{"formula": "triclinic Ta₂W₃S₈Se₂", "sg": "P1", "case": "Sb substitutional on Ta (Sb_{Ta}) (site 2 of 2), substitution level 1/4", "xc": "r²SCAN", "remark": "doubtful: it includes the strain energy of another functional's geometry", "substitutional energy [eV]": 5.28}
{"formula": "Sr2P2O7", "sg": "C2/m", "case": "(110) surface, 5.7 Å film", "xc": "HSE", "specific surface energy [J/m2]": 0.64}
{"formula": "orthorhombic NbPdSi", "sg": "Pnma", "case": "(110) facet, 8.1 Å thick film", "xc": "r²SCAN", "average DOS within approximately ±0.2 eV of the Fermi level [states/eV per atom]": 0.623}
{"formula": "tetragonal CaCoSb₂", "sg": "P4/nmm", "case": "Au substitutional on Co (Au_{Co}), substitution level 1/8", "xc": "GGA-PBEsol", "spin polarization P close to the Fermi level [%]": -6.50, "largest on-site spin moment [μB]": 0.815}
{"formula": "monoclinic V₄W₅", "sg": "C2/m", "xc": "HSE", "remark": "doubtful: it includes the strain energy of another functional's geometry", "E_form [eV/atom]": -0.10}
{"formula": "Ga2TeS", "sg": "Cm", "case": "Hg substituting for Ga (site 1 of 6), 1 in 18", "xc": "rVV10", "calculated widest DOS gap near the Fermi level E_F [eV]": 0.533, "calculated gap between the highest occupied and lowest unoccupied levels [eV]": 0.000}
{"formula": "tetragonal CaPt₃P", "sg": "I4mm", "case": "(100) facet, 6.0 Å thick film", "xc": "GGA-PBEsol", "specific surface energy [J/m2]": 1.38}
{"formula": "NaCl-type HgTe", "measured": "HgTe (F-43m): volume = 33.50 Å³/atom (diffraction)", "xc": "DFT-LDA", "mean atomic volume [A^3/atom]": 26.3}
{"formula": "tetragonal FePt₂Ni", "sg": "I4̄m2", "xc": "HISS", "average DOS within approximately ±0.2 eV of the Fermi level [states/eV per atom]": 0.276, "spin polarization P close to the Fermi level [%]": -22.26, "largest on-site spin moment [μB]": 3.740}
{"formula": "orthorhombic Zr₃SiN", "sg": "Cmcm", "case": "In substitutional on Si (In_{Si}), substitution level 1/6", "xc": "HSE", "substitutional energy [eV]": 1.91}
{"formula": "LiAlSe2", "sg": "I-42d", "case": "neutral Al vacancy, 32-atom cell, from the pure elements", "xc": "r²SCAN", "formation energy E_f [eV]": 5.47}
{"formula": "Fr2NaFeCl6", "sg": "Fm-3m", "case": "(110) surface, 7.3 Å film", "xc": "HSE", "magnetic moment per atom [μB per atom]": 0.50}
{"formula": "cubic LiZrRhSn", "sg": "F4̄3m", "case": "Ni substitutional on Rh (Ni_{Rh}), substitution level 1/8", "xc": "r2SCAN+rVV10", "net spin magnetization integrated over the cell [μB]": 1, "largest on-site spin moment [μB]": 0.153}
{"formula": "Ba3Ni2O6", "sg": "I4/mmm", "case": "(101) surface, 3.8 Å film", "xc": "BEEF-vdW", "magnetic moment per atom [μB per atom]": 0.20}
{"formula": "rhombohedral Rh₃Cu₃S₈", "sg": "R3̄m", "xc": "r2SCAN+D3(BJ)-ATM", "average DOS within approximately ±0.4 eV of the Fermi level [states/eV per atom]": 0.623}
{"formula": "Hf2PtNiSi2", "sg": "R3m", "case": "(11-20) surface, 10.4 Å film", "xc": "DFT-LDA", "valence band maximum below the vacuum level [eV]": 4.32}